DFT results

When the orthorhombic CoPt2Ni(1 1 0) surface [No. 47] (8.6 Å thick) is calculated with LDA (VWN), the electronic density of states near the Fermi level (within about 0.2 eV) is 1.264 states/eV per atom, the spin polarization around the Fermi energy is -49.63 % and the maximum spin magnetic moment on a single atom is 1.941 Bohr magnetons.
We ran r²SCAN on the monoclinic TiWGa6(0 1 0) surface [No. 12] (7.6 Å thick) and found that its E_vac − E_F is 4.44 eV.
When a neutral Ta monovacancy in rhombohedral VTaC2 [No. 166] (vs. pure elements, 28 atoms/cell) is calculated with rVV10 (remark: doubtful: it includes the strain energy of another functional's geometry), the formation enthalpy is 3.38 eV.
When zincblende cadmium selenide is calculated with GGA-PBEsol, the bulk elastic modulus is 52 GPa. Experimentally, CdSe (wurtzite, P63mc) has a bulk modulus of 53 GPa.
When orthorhombic CdAlCrS4 [No. 74] is calculated with PET-OMat-S (machine-learned potential), the cell volume per atom is 19.7 Å³ per atom.
When the trigonal Ta2TiC3(10-10) surface [No. 164] (5.4 Å thick) is calculated with GGA-PBEsol, the calculated bandgap energy is 0.00 eV.
We ran GGA-PBEsol on the tetragonal RuCoPtNi(1 1 0) surface [No. 99] (3.7 Å thick) (remark: doubtful) and found that its magnetization M is 0.39 μ_B/atom.
When Ti3Ta2NbC6 [C2/m] is calculated with PET-OMat-S (machine-learned potential), the bulk elastic modulus is 272 GPa.
We ran GGA-PBEsol on tetragonal Na2LiTlTe3 [No. 123] (remark: doubtful: the cell and its end members may not have kept one structure) and found that its ΔH_mix relative to Li3TlTe3 (Pm-3m) and Na3TlTe3 (Pm-3m) is 4.291 meV per atom.
When triclinic ordered Mg0.7Cd0.1Zn0.2S0.6Se0.4 [No. 1] is calculated with r²SCAN, the average distance between Mg and its 4 nearest neighbours is 2.497 Å.
When a slab model of the (010) surface of lead carbonate (thickness ~8 Å, S replacing the outermost O atoms) is calculated with HSE06@PBE, the electron affinity χ is 3.00 eV.
We ran GGA-PBEsol on a neutral W monovacancy in tetragonal ordered Mo0.5W0.5O3 [No. 99] (vs. pure elements, 32 atoms/cell) (remark: doubtful: it includes the strain energy of another functional's geometry) and found that its formation enthalpy is 18.48 eV.